tetrapalladium sulfide in P-421c, #114, (100) slab, 7.7 Å thick by DFT-r2SCAN -> near-Fermi-level density of states (DOS, window half-width ≈ 0.2 eV) 0.601 states/eV per atom
K2PtF6 in P-3m1, (10-10) surface, 10.2 Å film by DFT-r2SCAN -> theoretical band-gap energy 2.97 eV
MoWS2Te2 in P3m1, #156, neutral vacant Mo site, supercell size: 24 atoms, reference: pure elements by MACE-MPA-0 (machine-learned potential) (remark: doubtful: it includes the strain energy of another functional's geometry) -> formation energy E_f 2.73 eV
zinc oxide in P42/mnm, #136 by DFT-PBEsol -> average volume per atom 12.3 Å³/atom; vs measured: ZnO (P63mc): volume 11.90 Å³/atom (293 K, diffraction)
L11 PtCu in R-3m by WC -> near-Fermi-level density of states (DOS, window half-width ≈ 0.2 eV) 0.445 states/eV per atom, mean Fermi velocity ⟨vF⟩ 7.213 10⁵ m/s
InAl2N3 (indium aluminum nitride) in P3m1, #156, neutral vacant Al site (site 4 of 4), supercell size: 48 atoms, reference: pure elements by DFT-r2SCAN -> formation energy E_f 8.28 eV
Ag3In2BiO6 (silver indium bismuth oxide) in C2/m, #12, (010) slab, 5.1 Å thick by PBEsol0 -> ionisation energy 5.73 eV
Fe2GeSi in P-6m2, #187 by DFT-PBEsol -> length of lattice vector a 4.868 Å, lattice parameter c 7.689 Å, mass density 6.706 g/cm³, average nearest-neighbor distance ⟨dNN⟩ 2.377 Å, average distance d_avg from Ge to the 6 nearest atoms 2.425 Å
Cu2TeSe in P3m1, Cl substituting for Se (site 3 of 3), 16.7% Cl by DFT (LDA) -> near-Fermi-level density of states (DOS, window half-width ≈ 0.4 eV) 0.403 states/eV per atom
FeB-type titanium monosilicide by DFT (LDA) -> average volume per atom 14.1 Å³/atom
VTaC2 in R-3m, (10-10) surface, 3.5 Å film by DFT-PBEsol -> surface energy per unit area 3.05 J m-2
δ′-NbN in P63/mmc, (11-20) surface, 7.4 Å film by DFT-PBEsol -> average nearest-neighbor distance ⟨dNN⟩ 2.094 Å, film thickness measured between the outermost atomic centers 5.862 Å, closest atom–atom distance 2.011 Å
InGaAlAs3 (indium gallium aluminum arsenide) in P3m1, #156, substitutional Se impurity at the As site (next to 1 Ga and 3 In), sublattice concentration 1/12 by DFT-PBEsol -> length of lattice vector a 4.129 Å, lattice parameter c 10.13 Å, average distance from the dopant site to its 4 nearest neighbors 2.657 Å, relative change in volume per atom 1.293 %
orthorhombic platinum silicide in Pnma, #62 by AM05 -> near-Fermi-level density of states (DOS, window half-width ≈ 0.2 eV) 0.233 states/eV per atom
zinc silicate in I-42d, #122, neutral vacant Zn site, 28-atom simulation cell by AM05 -> theoretical max. energy gap near EF 2.911 eV, theoretical gap between the highest occupied and lowest unoccupied levels 0.000 eV; vs measured: undoped Zn2SiO4 (willemite, R-3): band gap 5.4 eV
MoPBr in P63mc, #186 by DFT (LDA) (remark: doubtful: it includes the strain energy of another functional's geometry) -> formation energy -0.43 eV/atom
HgZn3S4 (mercury zinc sulfide) in P-4m2, #115, substitutional Bi impurity at the S site (next to 4 Zn), ε_biaxial = +1.2%, strain plane (001) in the ordered-cell basis, doping level 1/16 by DFT-r2SCAN (remark: doubtful) -> cell spin magnetic moment 0.332 Bohr magnetons, highest spin moment of any atom 0.061 Bohr magnetons
Te, (10-11) film, about 15 Å thick, with Se for the outermost Te by DFT-PBEsol -> near-Fermi-level density of states (DOS, window half-width ≈ 0.2 eV) 0.467 states/eV per atom
Bi3SbTe6 in Cm, #8, free-standing 2D crystal, N = 2 layers by DFT (LDA) (remark: doubtful) -> electron affinity 4.78 eV
cobalt aluminide in C2/m, #12 by DFT (LDA) -> near-Fermi-level density of states (DOS, window half-width ≈ 0.2 eV) 0.880 states/eV per atom, mean Fermi velocity ⟨vF⟩ 2.310 10⁵ m/s, spin polarization near EF -23.71 %, highest spin moment of any atom 0.340 Bohr magnetons
In3AlGaAs5 (indium aluminum gallium arsenide) in Cm, #8, (010) slab, 4.2 Å thick by DFT-PBE -> ionisation energy 5.23 eV
intermetallic AgCuAl in I4mm, #107 by PBE+D3(BJ) -> near-Fermi-level density of states (DOS, window half-width ≈ 0.2 eV) 0.231 states/eV per atom, mean Fermi velocity ⟨vF⟩ 10.92 10⁵ m/s
NaMnF4 (sodium manganese fluoride) in P21/c, #14, (001) slab, 8.4 Å thick by MACE-MPA-0 (machine-learned potential) -> surface energy per unit area 0.41 J m-2
W2MoSi6 (tungsten molybdenum silicide) in Fmmm, #69, substitutional Cr impurity at the W site, sublattice concentration 1/6 by DFT-PBE -> length of lattice vector a 4.542 Å, b-axis length 7.838 Å, lattice parameter c 13.63 Å, average distance from the dopant site to its 10 nearest neighbors 2.584 Å, relative change in volume per atom -1.214 %